DFT results

formula  space group  system  lab value  method  theoretical min. direct gap [eV]
Be2MgP2  P-3m1  -  -  HSE06@PBE  3.546
Br6K2Se  Fm-3m  at p = 2 GPa  -  GW (G0W0 from PBE)  2.770
InGa3Te4  P3m1  +2% biaxial strain in the (0001) plane  -  r2SCAN+D3(BJ)  0.337
HgPb4SeTe4  R3m  -  -  PBE  0.872
O6PbSc2Zr  P21/c  -  -  HSE06  1.598
La2O6W  I-42m  (001) in-plane biaxial strain of +2%  -  HSE06@PBE  6.055
O8Sn3Zn2  C2/m  -  -  HSE06@PBE  3.204
Pb2SSe2TeZn2  P3m1  -  -  r2SCAN  1.481
demicheleite-(Br) (BiBrS)  -  +3% biaxial strain parallel to (100), zero out-of-plane strain  BiBrS (Pnma): smallest direct gap 1.97 eV (nanostructure, diffuse reflectance)  PBE+D3  1.769
Si2Sn3  Cm  -3% biaxial strain parallel to (001), zero out-of-plane strain  -  LAK  0.956
AlGa3O6  R3  (0001) in-plane biaxial strain of -1%  Al0.5Ga1.5O3 (alloy, monoclinic beta, C2/m): band gap 5.15 eV (film, XPS energy loss onset)  PBE  3.338
Ag2BrCl  R-3m  -  -  PBE  0.756